| compound | symmetry | system | lab value | theory | volume [Å³ per atom] |
|---|---|---|---|---|---|
| zinc-blende boron monophosphide | - | - | volume 11.68 Å³/atom (diffraction) | WC | 11.6 |
| vacancy-ordered double perovskite rubidium hexachlorostannate(IV) | - | at 1 GPa | Rb2SnCl6 (Fm-3m) at ambient pressure: volume 28.94 Å³/atom (diffraction) | r2SCAN | 27.5 |
| rock-salt CaS | Fm-3m | - | volume 23.03 Å³/atom (diffraction) | PBE | 23.4 |
| D022-TiGa3 | - | +0.5% biaxial strain in the (001) plane | unstrained TiGa3 (I4/mmm): volume 15.67 Å³/atom (diffraction) | PBEsol | 15.3 |
| NaNSiO | R3m | - | - | LAK | 16.5 |
| strontiofluorite (strontium difluoride) | - | - | volume 15.54 Å³/atom (diffraction) | PBE | 16.8 |
| hexagonal zinc monosulfide | - | -3% biaxial strain in the (0001) plane | unstrained ZnS (P63mc): volume 19.81 Å³/atom (diffraction) | PBEsol+D3 | 17.9 |
| antifluorite dilithium oxide | - | at 2 GPa | Li2O (Fm-3m) at ambient pressure: volume 8.22 Å³/atom (diffraction) | LDA | 7.4 |
| antifluorite dimagnesium silicide | - | +1.6% uniaxial strain along [111] | unstrained Mg2Si (Fm-3m): volume 21.22 Å³/atom (diffraction) | PBEsol | 21.3 |
| marcasite iron ditelluride | - | - | volume 21.44 Å³/atom (diffraction) | PBEsol | 20.4 |
| body-centered cubic elemental potassium | - | -0.8% biaxial strain in the (110) plane | unstrained K (Im-3m): volume 72.23 Å³/atom (78 K, diffraction) | MACE-MPA-0 (machine-learned potential) | 74.3 |
| BAlN2 | P-4m2 | - | - | PBE | 8.2 |
| hcp La | P63/mmc | -1.5% biaxial strain in the (10-10) plane | unstrained La (Fm-3m): volume 37.30 Å³/atom (diffraction) | PET-MAD-S 1.6 (machine-learned potential) | 36.0 |
| full-Heusler TiNi2Sn | - | at 8 GPa | TiNi2Sn (Fm-3m) at ambient pressure: volume 14.11 Å³/atom (diffraction) | PBEsol | 13.2 |
| TaWNb2 | Fm-3m | - | - | PET-MAD-S 1.6 (machine-learned potential) | 17.5 |
| A15 V3Sn | Pm-3n | - | volume 15.39 Å³/atom (diffraction) | r2SCAN | 15.0 |
| Pb2CdSTe2 | P-3m1 | - | - | r2SCAN | 29.5 |
| zinc-blende cadmium(II) telluride | F-43m | +1.2% biaxial strain in the (001) plane | unstrained CdTe (F-43m): volume 34.01 Å³/atom (diffraction) | PBEsol | 34.6 |
| CaF2-type cobalt disilicide | - | +0.75% uniaxial strain along [001] | unstrained CoSi2 (Fm-3m): volume 12.87 Å³/atom (diffraction) | PBE+rVV10L | 12.8 |
| columbium carbide | Cmcm | - | NbC (Fm-3m): volume 11.16 Å³/atom (diffraction) | RPBE | 12.6 |
| alpha-aluminum trihydride | - | -0.75% biaxial strain in the (0001) plane | unstrained AlH3 (Pnnm): volume 9.52 Å³/atom (293 K, diffraction) | PBEsol | 7.9 |
| rock-salt tantalum(IV) carbide | Fm-3m | -0.8% biaxial strain in the (001) plane | unstrained TaC (Fm-3m): volume 11.04 Å³/atom (diffraction) | MACE-MPA-0 (machine-learned potential) | 11.0 |
| bcc elemental tantalum | - | - | volume 18.01 Å³/atom (diffraction) | r2SCAN | 18.0 |
| rock-salt scandium(III) nitride | - | - | volume 10.94 Å³/atom (diffraction) | PBE | 11.4 |
| HfWMoC3 | P3m1 | - | - | PBEsol | 10.8 |
| TiHfC2 | P4/mmm | - | - | r2SCAN | 11.4 |
| scheelite-type strontium molybdate(VI) | - | - | volume 14.55 Å³/atom (diffraction) | PBE | 15.2 |
| calcium dicarbide-I | - | +1.5% uniaxial strain along [110] | unstrained CaC2 (P-1): volume 16.32 Å³/atom (diffraction) | PBEsol | 15.6 |
| B1 lead monosulfide | - | - | volume 26.06 Å³/atom (250 K, diffraction) | PET-OMat-S (machine-learned potential) | 27.0 |
| wurtzite zinc monoxide | P6_3mc | +1.2% biaxial strain in the (0001) plane | unstrained ZnO (P63mc): volume 11.90 Å³/atom (293 K, diffraction) | PBEsol | 11.9 |
| LiYSe2 | R-3m | - | - | r2SCAN+rVV10 | 22.8 |
| C15 ZrMo2 | - | at 10 GPa | ZrMo2 (Fd-3m) at ambient pressure: volume 18.20 Å³/atom (diffraction) | r2SCAN | 17.4 |